Crystal, Symmetry, Case, Functional, Remark, Volume [Å³ per atom], measured
Fe2GaV, Fm-3m, -2.25% biaxial strain in the (001) plane, r2SCAN+SOC, -, 11.0, -
K2AcLaTe4, P2/m, -, r2SCAN meta-GGA, -, 40.5, -
Mo-Rh-Co compound Mo2RhCo, Pmmm, uniaxial strain ∥ [001]: +2.4%, PET-MAD-S 1.6 (machine-learned potential), -, 13.8, -
SrCa2Te3 (strontium calcium telluride), P-3m1, -, PET-OMat-S (machine-learned potential), -, 34.5, -
ordered MoS0.5SeTe0.5, Pm, under biaxial strain of +1% in the (001) plane, HSE06+D3, -, 21.0, -
MgTlF3 (magnesium thallium fluoride), Pm-3m, under 4 GPa, r2SCAN+SOC, -, 13.0, -
SrCoIn2, Cmcm, -, DFT (PBEsol), -, 22.5, -
rock-salt HfN, Fm-3m, -1% biaxial strain in the (111) plane, r2SCAN meta-GGA, -, 11.5, unstrained HfN (Fm-3m): volume 11.53 Å³/atom (diffraction)
Ba2AuO2Cl, R-3m, -, PET-MAD-S 1.6 (machine-learned potential), -, 26.2, -
CsKLi2Sn2S4, Cm, -, MACE-MPA-0 (machine-learned potential), -, 29.3, -
MgTlBiCl6 (magnesium thallium bismuth chloride), P312, under biaxial strain of +2.4% in the (11-20) plane, PET-OMat-S (machine-learned potential), -, 33.3, -
Cu2O, Pn-3m, at 4 GPa, rSCAN, -, 12.5, Cu2O (Pn-3m) at ambient pressure: volume 12.97 Å³/atom (diffraction)
La-Ta-Ru compound LaTa2Ru3, P4/mmm, -, HSE06 hybrid DFT, -, 17.8, -
Cs2KMoBr6 (cesium potassium molybdenum bromide), Fm-3m, -, OFR2, -, 35.4, -
Ag2WS4 (silver tungsten sulfide), I-42m, -, DFT-LDA, -, 21.6, -
ordered Cd0.8Hg0.2S0.2Se0.8, R3m, under biaxial strain of -0.8% in the (0001) plane, SOGGA, -, 27.1, -
HfZr5Rh4Cu2, I4mm, +1.5% biaxial strain in the (110) plane, r2SCAN meta-GGA, -, 17.6, -
VGe2 (vanadium germanide), I4/mmm, -, mBEEF, -, 14.2, -
Ba2STe, P4/mmm, -, AM05, -, 38.0, -
AgBC4N4, P-43m, uniaxial strain ∥ [111]: +2.25%, DFT (PBEsol), -, 18.5, -
BiTeF, P3m1, -, DFT-LDA, doubtful: it relaxed to a cell whose proportions differ from the given one's by over 8%, 23.0, -
Ca2TaNO3, Cmcm, -, SevenNet-0 (machine-learned potential), -, 13.9, -
MgZn2Se3 (magnesium zinc selenide), I-4m2, under biaxial strain of -1% in the (001) plane, PET-OMat-S (machine-learned potential), -, 24.5, -
Nb3Sb (niobium antimonide), Pm-3n, -, OFR2, -, 18.1, volume 18.24 Å³/atom (diffraction)